{"compound": "NbWMo2S8", "space_group": "Imm2", "system": "under biaxial strain of +3% in the (010) plane", "method": "PBE+D3(BJ)", "cell volume per atom [Å3/atom]": 18}
{"compound": "SrGeTeSe6", "space_group": "P312", "method": "SevenNet-0 (machine-learned potential)", "cell volume per atom [Å3/atom]": 30}
{"compound": "Cd2HgZnS4", "space_group": "P3m1", "system": "+0.8% biaxial strain in the (0001) plane", "method": "r²SCAN", "cell volume per atom [Å3/atom]": 24}
{"compound": "MgIr2Ge", "space_group": "Fm-3m", "method": "GGA-PBEsol", "cell volume per atom [Å3/atom]": 14}
{"compound": "Hg5Se2Te3", "space_group": "R3m", "system": "under biaxial strain of +2% in the (001) plane", "method": "GGA-PBEsol", "cell volume per atom [Å3/atom]": 34}
{"compound": "Mn2ZrTiO6", "space_group": "R3", "system": "under biaxial strain of +1.2% in the (0001) plane", "method": "rigid-ion Morse (force field)", "remark": "not the ground state", "cell volume per atom [Å3/atom]": 12}
{"compound": "SnZnSeTe", "space_group": "P3m1", "method": "PET-MAD-S 1.6 (machine-learned potential)", "cell volume per atom [Å3/atom]": 33}
{"compound": "BaTiO2S", "space_group": "Pm", "system": "[010] axis strained uniaxially by -2.4%", "method": "LDA", "cell volume per atom [Å3/atom]": 17}
{"compound": "In3GaAs4", "space_group": "P3m1", "method": "PET-OMAD-S (machine-learned potential)", "cell volume per atom [Å3/atom]": 27}
{"compound": "TiWO5", "space_group": "Amm2", "system": "under biaxial strain of +3% in the (010) plane", "method": "LDA", "cell volume per atom [Å3/atom]": 13}
{"compound": "CaMg2Bi2", "space_group": "P-3m1", "method": "r2SCAN+D3(BJ)", "cell volume per atom [Å3/atom]": 30, "lab value": "volume = 29.76 Å³/atom (diffraction)"}
{"compound": "Ge5Si", "space_group": "P3m1", "system": "under biaxial strain of +2% in the (0001) plane", "method": "GGA-PBEsol", "cell volume per atom [Å3/atom]": 23}